1. BaTeI (space group #12): SG4 calculated width of the largest electronic gap close to EF 0.970 eV, calculated HOMO-LUMO energy gap ΔEHL 0.970 eV
2. LuCuO2 (space group #194), Hf dopant on a Lu site (HfLu), 1 in 8: DFT-HSE06 calculated width of the largest electronic gap close to EF 2.929 eV, calculated HOMO-LUMO energy gap ΔEHL 0.000 eV
3. ZnN6 (space group #5), Fe dopant on a Zn site (FeZn), 1 in 4: DFT-HSE06 (remark: doubtful) calculated width of the largest electronic gap close to EF 3.602 eV
4. Pb8Se3Te5 (space group #25): RS-DDH+SOC calculated width of the largest electronic gap close to EF 0.258 eV, calculated HOMO-LUMO energy gap ΔEHL 0.258 eV
5. Sn4PtSe10 (space group #164), neutral Pt-on-Sn antisite defect (PtSn) (site 1 of 2), 45-atom cell: N12-SX calculated width of the largest electronic gap close to EF 0.607 eV, calculated HOMO-LUMO energy gap ΔEHL 0.607 eV
6. scheelite-type YVO4 (space group #88), H dopant on an O site (H_O), 6.25% H: DFT-HSE06 calculated width of the largest electronic gap close to EF 2.677 eV, calculated HOMO-LUMO energy gap ΔEHL 2.677 eV, total magnetic moment per cell 1 μB, maximum spin magnetic moment on a single atom 0.776 μB [experimental value: undoped YVO4 (I41/amd): band gap 3.8 eV]
7. AuGaS2 (space group #9), Ge dopant on a Ga site (GeGa), 1 in 8: B3LYP calculated width of the largest electronic gap close to EF 1.087 eV, calculated HOMO-LUMO energy gap ΔEHL 1.087 eV, total magnetic moment per cell 1 μB, maximum spin magnetic moment on a single atom 0.179 μB
8. scheelite LuVO4: vdW-DF-cx calculated width of the largest electronic gap close to EF 2.595 eV, calculated HOMO-LUMO energy gap ΔEHL 2.595 eV [experimental value: LuVO4 (I41/amd): optical gap 3.76 eV (at an unstated temperature, by optical absorption, on a single crystal)]